Computed values

Task: estimate the HSE06 result for rhombohedral C2 Ti1 V1 [R3m] (remark: without LO-TO splitting).
Answer: top optical phonon 728 cm⁻¹

Task: estimate the r2SCAN result for tetragonal Cu2 Ga1 Mn1 [P4/mmm] (remark: not the ground state; without LO-TO splitting).
Answer: top optical phonon 247 cm⁻¹

Task: estimate the PET-OMat-S (machine-learned potential) result for tetragonal La1 O4 Ta1 [I4₁/a] (+2.4% biaxial strain in the (001) plane) (remark: without LO-TO splitting).
Answer: top optical phonon 786 cm⁻¹
As measured, unstrained La1 O4 Ta1 (P21/c) has a highest zone-centre phonon of 832 cm⁻¹ (polycrystal, 97.5% dense, infrared reflectivity fit).

Task: estimate the GFN1-xTB (tight binding) result for rhombohedral Hg1 Pb3 Se3 Te1 [R3m] (at 2 GPa) (remark: without LO-TO splitting).
Answer: top optical phonon 159 cm⁻¹

Task: estimate the Vashishta (force field) result for trigonal C1 Si1 [P3m1] (-3% uniaxial strain along [11-20]) (remark: without LO-TO splitting).
Answer: top optical phonon 1041 cm⁻¹
When unstrained C1 Si1 (3C (zinc blende), F-43m) is measured, the highest zone-centre phonon is 797.5 cm⁻¹ (292 K, FTIR reflectance).

Q: What does MACE-MPA-0 (machine-learned potential) give for triclinic O1 Se3 Te1 [P1] (-1% biaxial strain in the (010) plane) (remark: without LO-TO splitting)?
A: The top optical phonon is 524 cm⁻¹.

Q: What does PBEsol give for monoclinic Ba2 Bi2 O2 Te3 [C2/m] (remark: without LO-TO splitting)?
A: The top optical phonon is 481 cm⁻¹.

Task: estimate the r2SCAN+D3(BJ) result for monoclinic At4 La4 S1 Se3 [Cm] (remark: without LO-TO splitting).
Answer: top optical phonon 240 cm⁻¹